Computed values

When InAsSb$_{2}$Se$_{2}$Te$_{4}$ (Imm2, orthorhombic) is calculated with DFT-PBEsol (remark: doubtful: the cell and its end members may not have kept one structure), the ΔH$_{mix}$ relative to InSbSeTe$_{2}$ (Imm2) and AsSbSeTe$_{2}$ (Imm2) is 28.18 meV atom⁻¹.

When substitutional Bi on the Ge site (site 1 of 2) in SnGe$_{2}$Sb$_{2}$Te$_{6}$ (Cm, monoclinic) (1 in every 6 substituted) is calculated with r2SCAN+rVV10, the unit-cell parameter a is 7.442 angstrom, the unit-cell edge length b is 4.303 angstrom, the c lattice constant is 21.50 angstrom, the average distance from the dopant site to its 3 nearest neighbors is 3.038 angstrom and the change in average atomic volume is 1.606 %.

When a neutral H monovacancy (next to 1 Fe) in SrMg$_{2}$FeH$_{8}$ (P$\bar{3}$m1, trigonal) (36-atom host supercell) is calculated with SCAN, the total spin magnetic moment of the cell is 1 μB and the maximum atom-resolved spin moment is 0.507 μB.

When a HfW$_{5}$N$_{6}$(10$\bar{1}$0) slab (P$\bar{3}$1m, trigonal) (slab thickness = 13.0 Å) is calculated with DFT-PBE, the DOS within ~0.2 eV of E$_{F}$ is 0.538 states/eV per atom.

We ran DFT-PBEsol on an AlBNSb(11$\bar{2}$0) slab (R3m, rhombohedral) (slab thickness = 5.1 Å) and found that its work function is 4.4 eV.

When a (11$\bar{2}$0)-oriented surface of zinc germanium nitride (ZnGeN$_{2}$) (P3m1, trigonal) (slab thickness = 4.8 Å) is calculated with DFT-PBEsol, the calculated bandgap energy is 0.6 eV. In the lab, bulk ZnGeN2 (Pna21) shows a band gap of 3.2 eV (powder, diffuse reflectance at room temperature).

We ran revPBE on chromium(III) telluride (Cr$_{2}$Te$_{3}$) (R$\bar{3}$, rhombohedral) and found that its DOS within ~0.4 eV of E$_{F}$ is 0.336 states/eV per atom, its degree of spin polarisation around E$_{F}$ is 78.11 % and its maximum atom-resolved spin moment is 3.002 μB. Experiment gives Cr2Te3 (P-31c) an ordered moment of 2.1 μB (for Cr, neutron diffraction).

When the (11-20) surface of CoZnTe2 (R3m) (6.2 Å film) is calculated with MACE-MPA-0 (machine-learned potential), the specific surface energy is 0.2 J/m².

When ScInAlN$_{3}$ (Imm2, orthorhombic) is calculated with PET-OMat-S (machine-learned potential), the atomic volume is 11 Å³ per atom.

When TiS2 (P-3m1) is calculated with PBE+D3(BJ), the heat of formation is -1.4 eV atom⁻¹. In experiments on TiS2 (P-3m1), the formation enthalpy is -400.8 kJ/mol (298.15 K).

We ran DFT-PBEsol on a bcc niobium(111) slab (slab thickness = 17.9 Å) and found that its specific surface energy is 2.7 J/m². In the lab, Nb (Im-3m) shows a mean surface energy of 2.1 J/m² (high temperature, printed temperature unit doubtful).

When substitutional P on the S site (3-fold site) in a sheet of bismuth(III) sulfide (Bi$_{2}$S$_{3}$) (with 8.33% phosphorus) is calculated with PBE+D3(BJ) (remark: doubtful), the work function is 6.2 eV.

When Sr$_{6}$AlGaN$_{6}$ (P$\bar{6}$, hexagonal) is calculated with AM05, the calculated max. energy gap near E$_{F}$ is 0.578 eV and the calculated energy separation between the highest filled and lowest empty states is 0.578 eV.

When Ir$_{3}$Te$_{5}$Se (Cm, monoclinic) is calculated with PET-OMat-S (machine-learned potential), the atomic volume is 24 Å³ per atom.

When Bi substituting for Te in a sheet of Hf3S5Te (1 in 4) is calculated with DFT-PBE (remark: doubtful), the total spin magnetic moment of the cell is 1 μB and the maximum atom-resolved spin moment is 0.279 μB.

When a neutral Sb monovacancy in gallium antimonide (GaSb) (P3m1, trigonal) (supercell size: 36 atoms, chemical potential limit: Sb-rich) is calculated with PET-OMat-S (machine-learned potential), the defect formation energy is 2.6 eV.